compound, space group, lab value, method, result
rutile SnO2, P42/mnm, "shear modulus 101 GPa (single crystal, Voigt-Reuss-Hill average of ultrasonic elastic constants), Young's modulus 262 GPa (single crystal, Voigt-Reuss-Hill average of ultrasonic elastic constants), Poisson's ratio 0.29 (single crystal, Voigt-Reuss-Hill average of ultrasonic elastic constants), C11 261.7 GPa (single crystal), C12 177 GPa (single crystal, ultrasonic pulse superposition), C13 155.5 GPa (single crystal)", revPBE, isotropic shear modulus 82.3 GPa; isotropic Young's modulus 211 GPa; isotropic Poisson's ratio 0.281; elastic constant C11 198 GPa; elastic constant C12 127 GPa; elastic constant C13 120 GPa
PdH, Fm-3m, -, MS2, isotropic shear modulus 45.1 GPa; isotropic Young's modulus 126 GPa; isotropic Poisson's ratio 0.395; elastic constant C11 234 GPa; elastic constant C12 181 GPa; elastic constant C13 181 GPa
Bi₂Ge₃O₉, #176, -, revPBE+D3, isotropic shear modulus 30.6 GPa; isotropic Young's modulus 75.7 GPa; isotropic Poisson's ratio 0.238; elastic constant C11 101 GPa; elastic constant C12 18.3 GPa; elastic constant C13 30.5 GPa
orthorhombic calcium metagermanate perovskite, -, "shear modulus 109 GPa (perovskite, isotropic aggregate value)", revTPSS, isotropic shear modulus 108 GPa; isotropic Young's modulus 272 GPa; isotropic Poisson's ratio 0.255; elastic constant C11 314 GPa; elastic constant C12 114 GPa; elastic constant C13 112 GPa
halite (sodium chloride), -, "shear modulus 14.5 GPa (rock salt, 300 K, Hill average of measured single-crystal elastic constants, Brillouin scattering), Young's modulus 40 GPa (rock salt), Poisson's ratio 0.25 (rock salt), C11 49.47 GPa (cubic, single crystal, 298 K), C12 12.6 GPa (NaCl structure, 298 K, adiabatic)", optB88-vdW, isotropic shear modulus 16.8 GPa; isotropic Young's modulus 41.9 GPa; isotropic Poisson's ratio 0.246; elastic constant C11 60.2 GPa; elastic constant C12 11.0 GPa; elastic constant C13 11.0 GPa
platinum diarsenide, #205, -, revTPSS, isotropic shear modulus 89.9 GPa; isotropic Young's modulus 225 GPa; isotropic Poisson's ratio 0.249; elastic constant C11 313 GPa; elastic constant C12 67.4 GPa; elastic constant C13 67.4 GPa
otavite (cadmium carbonate), #167, -, optB88-vdW, isotropic shear modulus 34.4 GPa; isotropic Young's modulus 92.4 GPa; isotropic Poisson's ratio 0.345; elastic constant C11 182 GPa; elastic constant C12 94.4 GPa; elastic constant C13 76.0 GPa
NaOsO3, Pnma, -, HSE06, isotropic shear modulus 105 GPa; isotropic Young's modulus 261 GPa; isotropic Poisson's ratio 0.246; elastic constant C11 305 GPa; elastic constant C12 77.2 GPa; elastic constant C13 147 GPa
Ru₄PrP₁₂, #204, -, PBEsol, isotropic shear modulus 105 GPa; isotropic Young's modulus 264 GPa; isotropic Poisson's ratio 0.255; elastic constant C11 318 GPa; elastic constant C12 111 GPa; elastic constant C13 111 GPa
Ti₄AlN₃, #194, "shear modulus 127 GPa (polycrystal, under 1 vol% TiN), Young's modulus 310 GPa (polycrystal, less than 1 vol% TiN), Poisson's ratio 0.22 (polycrystal, 295 K, ultrasonic pulse-echo)", RPBE, isotropic shear modulus 145 GPa; isotropic Young's modulus 345 GPa; isotropic Poisson's ratio 0.193; elastic constant C11 387 GPa; elastic constant C12 94.1 GPa; elastic constant C13 95.0 GPa
LiH, Fm-3m, "shear modulus 36.5 GPa (polycrystal, 298 K, 7Li isotope, Voigt average of single-crystal constants, ultrasound), Young's modulus 77.6 GPa (powder, ultrasonic pulse-echo), Poisson's ratio 0.08 (polycrystal, 298 K, 7Li isotope, ultrasound), C11 67.2 GPa (B1, single crystal, 298 K), C12 14.93 GPa (B1, single crystal, 298 K)", vdW-DF3-opt2, isotropic shear modulus 44.0 GPa; isotropic Young's modulus 93.2 GPa; isotropic Poisson's ratio 0.0596; elastic constant C11 83.1 GPa; elastic constant C12 11.4 GPa; elastic constant C13 11.4 GPa
Mg2Si, Fm-3m, "shear modulus 47.6 GPa (single crystal, isotropic average of measured single-crystal elastic constants), Young's modulus 120 GPa (antifluorite), Poisson's ratio 0.18, C11 121 GPa, C12 22 GPa (single crystal, 298 K, adiabatic)", LAK, isotropic shear modulus 55.3 GPa; isotropic Young's modulus 128 GPa; isotropic Poisson's ratio 0.155; elastic constant C11 136 GPa; elastic constant C12 24.7 GPa; elastic constant C13 24.7 GPa
hexagonal close-packed osmium, -, "shear modulus 275.2 GPa (single crystal, Hill average of measured single-crystal constants), Young's modulus 620 GPa (hexagonal, 298 K), Poisson's ratio 0.253 (A3 (hcp)), C11 749.5 GPa (single crystal, 300 K), C12 229.9 GPa (single crystal, 300 K), C13 217.8 GPa (single crystal, 300 K)", HSE06, isotropic shear modulus 305 GPa; isotropic Young's modulus 749 GPa; isotropic Poisson's ratio 0.227; elastic constant C11 838 GPa; elastic constant C12 248 GPa; elastic constant C13 249 GPa
yttrium hexaboride, #221, Young's modulus 383 GPa, LAK, isotropic shear modulus 84.2 GPa; isotropic Young's modulus 218 GPa; isotropic Poisson's ratio 0.296; elastic constant C11 480 GPa; elastic constant C12 27.8 GPa; elastic constant C13 27.8 GPa
wulfenite (lead molybdate), #88, "shear modulus 24.5 GPa (wulfenite, single crystal, 298 K, isotropic average), Young's modulus 66 GPa, Poisson's ratio 0.348 (298 K, Hill average from single-crystal elastic constants, ultrasonic pulse), C11 109.2 GPa (experiment of Coquin 1971), C12 61.9 GPa (single crystal), C13 52 GPa (single crystal)", PBEsol, isotropic shear modulus 26.1 GPa; isotropic Young's modulus 70.2 GPa; isotropic Poisson's ratio 0.343; elastic constant C11 113 GPa; elastic constant C12 69.5 GPa; elastic constant C13 54.0 GPa
Ru₄CeSb₁₂, #204, "C11 155 GPa (filled skutterudite, single crystal, 4.2 K, ultrasonic phase comparison)", PBE, isotropic shear modulus 55.8 GPa; isotropic Young's modulus 140 GPa; isotropic Poisson's ratio 0.254; elastic constant C11 196 GPa; elastic constant C12 44.6 GPa; elastic constant C13 44.6 GPa
Y3Ga5O12, Ia-3d, "shear modulus 92 GPa (garnet, single crystal, average from measured elastic constants, Brillouin scattering), Young's modulus 235 GPa (garnet, single crystal, average from measured elastic constants, Brillouin scattering), Poisson's ratio 0.28 (garnet, single crystal, average from measured elastic constants, Brillouin scattering), C11 290 GPa (garnet), C12 117.3 GPa (ultrasonic velocities)", revTPSS, isotropic shear modulus 81.7 GPa; isotropic Young's modulus 210 GPa; isotropic Poisson's ratio 0.288; elastic constant C11 267 GPa; elastic constant C12 114 GPa; elastic constant C13 114 GPa
rock-salt calcium selenide, -, -, revPBE, isotropic shear modulus 30.3 GPa; isotropic Young's modulus 74.0 GPa; isotropic Poisson's ratio 0.220; elastic constant C11 93.8 GPa; elastic constant C12 19.3 GPa; elastic constant C13 19.3 GPa
AlNb₄C₃ MAX phase, -, "shear modulus 127 GPa, Young's modulus 306 GPa (413 MAX phase), Poisson's ratio 0.2 (413 MAX phase)", r2SCAN+rVV10, isotropic shear modulus 156 GPa; isotropic Young's modulus 382 GPa; isotropic Poisson's ratio 0.223; elastic constant C11 448 GPa; elastic constant C12 131 GPa; elastic constant C13 138 GPa
barium magnesium fluoride, #36, "shear modulus 33.18 GPa (orthorhombic, 293 K, Hill average of measured single-crystal constants, ultrasonic pulse), Poisson's ratio 0.269 (orthorhombic, 293 K, Hill average of measured single-crystal constants, ultrasonic pulse)", revPBE+D3, isotropic shear modulus 28.5 GPa; isotropic Young's modulus 73.1 GPa; isotropic Poisson's ratio 0.280; elastic constant C11 123 GPa; elastic constant C12 32.0 GPa; elastic constant C13 59.4 GPa
hP12-tungsten diboride, -, -, SCAN, isotropic shear modulus 229 GPa; isotropic Young's modulus 562 GPa; isotropic Poisson's ratio 0.226; elastic constant C11 623 GPa; elastic constant C12 155 GPa; elastic constant C13 208 GPa
β-silver iodide, -, "shear modulus 4.4 GPa (β), Young's modulus 12 GPa (β), Poisson's ratio 0.413 (wurtzite, 298 K, Hill average of measured single-crystal constants, ultrasonic pulse), C11 29.3 GPa (295 K), C12 21.3 GPa (β, single crystal, 298 K, constant electric field), C33 35.4 GPa (wurtzite, 298 K)", r²SCAN, isotropic shear modulus 4.80 GPa; isotropic Young's modulus 13.6 GPa; isotropic Poisson's ratio 0.421; elastic constant C11 35.2 GPa; elastic constant C12 26.1 GPa; elastic constant C33 39.6 GPa
hcp gadolinium, #194, "shear modulus 22.3 GPa (hcp, 293 K), Young's modulus 57.3 GPa, Poisson's ratio 0.259 (hcp, 300 K), C11 66.7 GPa (α, hcp, single crystal, 298 K, adiabatic), C12 25.6 GPa (hexagonal, single crystal, 298 K), C13 20.7 GPa (hexagonal, single crystal, 298 K)", rev-vdW-DF2, isotropic shear modulus 23.1 GPa; isotropic Young's modulus 57.3 GPa; isotropic Poisson's ratio 0.239; elastic constant C11 71.5 GPa; elastic constant C12 24.6 GPa; elastic constant C13 16.1 GPa
pyrite-type nickel disulfide, -, -, AM05, isotropic shear modulus 47.4 GPa; isotropic Young's modulus 126 GPa; isotropic Poisson's ratio 0.327; elastic constant C11 168 GPa; elastic constant C12 97.3 GPa; elastic constant C13 97.3 GPa